compound  symmetry  system  theory  remark  magnetization M [Bohr magnetons per atom]  lab value
MnFeNi4Ga2  P4/mmm  +3% uniaxial strain along [001]  PBEsol  -  0.90  -
CuS₂O₇  P1̄  -  B3PW91  -  0.10  -
KCrS₂O₈  P3̄  -  PBEsol+U+SOC  -  0.25  saturation moment per atom = 0.25 μB (powder, 1.8 K, magnetisation against field)
Ca2V3O8  C2/m  -0.75% biaxial strain in the (001) plane  r2SCAN  -  0.23  -
MnAl2  P4/mmm  -  PBEsol  -  0.40  -
Co₃Ni₅Si₄  P3m1  on the lattice of Co3Ni5Ge4  PBEsol  doubtful  0.04  -
H4MnNBr3  P63  on the lattice of H4FeNBr3  HSE06  -  0.56  -
Fe₂AlGe  Fmm2  -  vdW-DF2  -  0.00  -
Ru₄FeAl₃  P4/mmm  -2.25% uniaxial strain along [001]  PBEsol  -  0.00  -
Ti₄CoPt  P4/mmm  -  r2SCAN  -  0.10  -
Mn₂Ga₅  P4/mbm  -1.5% biaxial strain in the (001) plane  PBEsol  -  0.57  unstrained Mn2Ga5 (P4/mbm): saturation moment per atom = 0.3871 μB (magnetisation measurement)
Gd2CN2O2  P-3m1  on the lattice of Nd2CN2O2  HSE06  -  2.00  -